## BaZn [Cmcm]
r2SCAN meta-GGA results
heat of formation: -0.18 eV per atom

## YAlN2 [P3m1]
SCAN results
conduction-band effective mass: 0.26 m_e

## stibnite Sb2S3 [Pnma], +1% uniaxial strain along [001]
HSE06+D3 results
calculated bandgap: 1.88 eV
measured: unstrained Sb2S3 (antimonite, Pnma): band gap 1.7 eV

## Cu2AlBSe4 [I-4], +3% uniaxial strain parallel to [001]
HSE06 hybrid DFT results
lowest optical-branch frequency at the BZ center (negative for an imaginary mode): 69.39 1/cm

## HfAuAl [Amm2]
MACE-MPA-0 (machine-learned potential) results
highest zone-center phonon frequency of the computed cell: 341.6 1/cm

## Sn2HfSiO8 [C2/m]
r2SCAN meta-GGA results
conduction-band effective mass: 0.32 m_e

## Cd2Zn3S4Se [I-4m2], using the Mg2Zn3S4Se cell parameters
PBE0+SOC results
calculated minimum vertical band gap: 3.033 eV

## BaSI [Immm]
TPSS results
heat of formation: -1.76 eV per atom

## TaCo2Al [P4/mmm]
WC results
DOS within ~0.2 eV of E_F: 0.703 states/eV per atom
⟨v_F⟩: 3.827 10⁵ m/s

## Hf2AlO [P6_3/mmc]
MACE-MPA-0 (machine-learned potential) results
lowest optical-branch frequency at the BZ center (negative for an imaginary mode): 55.63 1/cm

## Ba2CrTaSO5 [I4mm]
OFR2 results
remark: not the ground state
mean atomic volume: 14.5 Å³/atom

## V2MoWO10 [P-4]
rVV10 results
remark: not the ground state; doubtful: the gap is so narrow that the bands may be inverted
m_h* (harmonic average over directions): 2.765 m_e

## Na4AgCl5 [R-3m]
SevenNet-l3i5 (machine-learned potential) results
remark: without LO-TO splitting
highest optical phonon frequency at Γ: 215 1/cm

## Ag2HgSnS4 [I-42m], +1% uniaxial strain parallel to [001]
r²SCAN+SOC results
calculated minimum vertical band gap: 0.280 eV
measured: unstrained Ag2HgSnS4 (wurtzite-stannite, Pmn21): band gap 1.32 eV

## MgZn2O3 [I4/mmm], +0.8% biaxial strain in the (001) plane
DFT (PBEsol) results
energy difference ΔE with respect to the unstrained lattice: 0.884 meV/atom
average in-plane stress (tensile positive): 1.971 GPa

## zinc-blende aluminium arsenide [F-43m]
AFQMC results
cohesion energy: 3.884 eV per atom
measured: cohesive energy 178 kcal/mol (four-coordinate structure)

## Al7As2Sb5 [R3m]
MS-B86bl results
m_h* (harmonic average over directions): 0.235 m_e

## HfTaAl2 [Cmmm], using the TiTaAl2 cell parameters
HSE06 hybrid DFT results
calculated bandgap: 0.00 eV

## Zr3C2P [P6_3/mmc]
PET-MAD-S 1.6 (machine-learned potential) results
lowest optical-branch frequency at the BZ center (negative for an imaginary mode): 80.02 1/cm

## NaGaSe2 [R-3m]
r2SCAN meta-GGA results
calculated minimum vertical band gap: 1.298 eV

## CuAl2-type Ta2Ni
rVV10 results
mean atomic volume: 16.0 Å³/atom
measured: volume 15.69 Å³/atom (diffraction)

## V2Os [P-3m1]
r2SCAN meta-GGA results
remark: without LO-TO splitting
highest optical phonon frequency at Γ: 304 1/cm

## delta-TaNO
PBE0-1/3 results
calculated minimum vertical band gap: 4.395 eV
measured: TaNO (C2/m): smallest direct gap 2.59 eV (powder, optical)

## KLiBeTe2 [P3m1]
SCAN0 results
mean atomic volume: 26.7 Å³/atom

## Ta3Au [Pm-3n], using the Hf3Au cell parameters
PET-OMat-S (machine-learned potential) results
lowest optical-branch frequency at the BZ center (negative for an imaginary mode): 41.34 1/cm

## Ti2ZnN [P6_3/mmc], -2.4% uniaxial strain parallel to [1-100]
DFT (PBEsol) results
remark: without LO-TO splitting
highest optical phonon frequency at Γ: 659 1/cm

## Ag2In2SeS3 [C2]
HSE06 hybrid DFT results
AgInSe2–AgInS2 mixing energy (I-42d endmembers as reference): 2.660 meV/atom

## CaP2 [P2_1/m], using the CaAs2 cell parameters
HSE06 hybrid DFT results
calculated bandgap: 0.00 eV

## Cs2Li3I5 [C2/m]
r2SCAN meta-GGA results
bulk modulus: 12 GPa

## AuRhIn2 [P4/mmm]
r²SCAN+rVV10+SOC results
DOS within ~0.2 eV of E_F: 0.391 states/eV per atom
⟨v_F⟩: 7.676 10⁵ m/s

## Zn6SeTe5 [R3]
DFT-LDA results
mean atomic volume: 26.4 Å³/atom

## Ga4NAs3 [Pmm2]
GFN1-xTB (tight binding) results
remark: without LO-TO splitting
highest optical phonon frequency at Γ: 370 1/cm